GGA-PBEsol predicts that B2 MgAg has a volume of 17.7 Å³/atom. Experimentally, it has a volume of 17.64 Å³/atom (diffraction).

r²SCAN predicts that a (100) film of Fe3C (about 8 Å thick) has a work function of 4.01 eV.

r²SCAN predicts that a neutral Sn-on-Si antisite (site 1 of 2) in SnSi2Ge3 (P3m1) (24-atom cell, from the pure elements) has a defect formation energy of 0.09 eV.

PBE+D3(BJ) predicts that a sheet of cadmium chloride (P-4m2) (4-layer) has an electron affinity of 4.72 eV.

GGA-PBE predicts that a substitutional Sn impurity at the Ga site (SnGa) (site 1 of 6) in Ga3As2Sb (P3m1) (dopant: Sn, 16.7%) has a calculated gap between filled and empty levels of 0.000 eV.

PET-OMat-S (machine-learned potential) gives a neutral S-on-W antisite (SW) in NbW2MoS8 (P-6m2) (36-site supercell, all Δμ = 0 relative to the elemental phases) (remark: doubtful: it includes the strain energy of another functional's geometry) a defect formation energy of 6.23 eV.

r²SCAN gives the (0001) facet of hexagonal niobium disilicide (d_slab = 11.0 Å) a density of states within about 0.2 eV of the Fermi level of 0.698 states/eV per atom.

HSE06@PBE gives the (110) surface of CsTlClI (P4mm) (13.7 Å film) an electron affinity of 1.74 eV.

LDA predicts that the (10-10) facet of Pb5Sb (R32) (d_slab = 5.2 Å) has a work function of 4.26 eV.

r²SCAN gives ordered Cs0.5K0.5HF2 (I422) a hole mass (harmonic mean over directions) of 2.316 m_e.

PBE+D3(BJ) predicts that a substitutional As impurity at the S site (AsS) (next to 1 Ti and 2 Zr) in ordered Zr0.5Ti0.5SSe (Pm) (substituted fraction x = 1/8) has a density of states within about 0.4 eV of the Fermi level of 0.255 states/eV per atom.

GGA-PBEsol predicts that ZnPbNP (P3m1) has a volume of 18.8 Å³/atom.

SCAN predicts that ordered ZrMo0.5W0.5Te8 (I422) (remark: doubtful: it includes the strain energy of another functional's geometry) has an energy of mixing from ZrWTe8 and ZrMoTe8 in the P422 structure of -0.226 meV/atom.

LDA predicts that a substitutional Cd impurity at the Al site (CdAl) (next to 1 Al and 3 S) in a sheet of ordered AlSe0.5S0.5 (dopant: Cd, 7.14%) (remark: doubtful) has an electron affinity of 5.70 eV.

AM05 gives the (1 1 0) facet of zinc-blende magnesium oxide (d_slab = 8.2 Å) an electron affinity of 2.34 eV. Experimentally, MgO (rocksalt, Fm-3m) has an electron affinity of 0.85 eV (300 K).

MACE-MPA-0 (machine-learned potential) predicts that CsRbSe3 (Cmc21) has an energy of formation of -0.83 eV/atom.